Simulation summary

| Compound | Space group | System | expt. | Functional | Result |
|---|---|---|---|---|---|
| Zr4GeCdC2 | P-6m2 | - | - | r²SCAN | power reflection coefficient at 589 nm 53.22 %; 589 nm refractive index 2.637; extinction coefficient at 589 nm 3.053; 193 nm refractive index 1.970; extinction coefficient at 193 nm 2.178 |
| BaEuCu2Se2F2 | P4mm | +2% biaxial strain in the (001) plane | - | PBEsol | a 4.145 Å; lattice parameter c 8.619 Å; crystal density 6.866 g/cc; avg. NN distance r_NN 2.505 Å; minimum first-shell coordination distance d_min of F 2.480 Å; longest center-to-vertex distance in the F coordination polyhedron 2.931 Å |
| TaMo2 | P63/mmc | on the lattice of TaCr2 | - | HSE06 | average DOS within approximately ±0.4 eV of the Fermi level 0.649 states/eV per atom |
| MgNb2O6 | P-31m | - | MgNb2O6 (Pbcn): volume 11.31 Å³/atom (diffraction) | r²SCAN | average volume per atom 11.6 Å^3/atom |
| ordered AuCd0.5Zn0.5 | I4/mmm | - | - | LDA (VWN) | average DOS within approximately ±0.2 eV of the Fermi level 0.251 states/eV per atom; Fermi-surface average of v_F 14.27 10⁵ m/s |
| ScAl2N3 | Amm2 | - | - | PBEsol | calculated E_g^dir 2.208 eV |
| RbAlSe2O8 | P-3m1 | at 16 GPa | - | PBEsol+D3 | calculated E_g^dir 3.250 eV |
| Mo4W5 | C2/m | - | - | r²SCAN | average DOS within approximately ±0.2 eV of the Fermi level 0.481 states/eV per atom |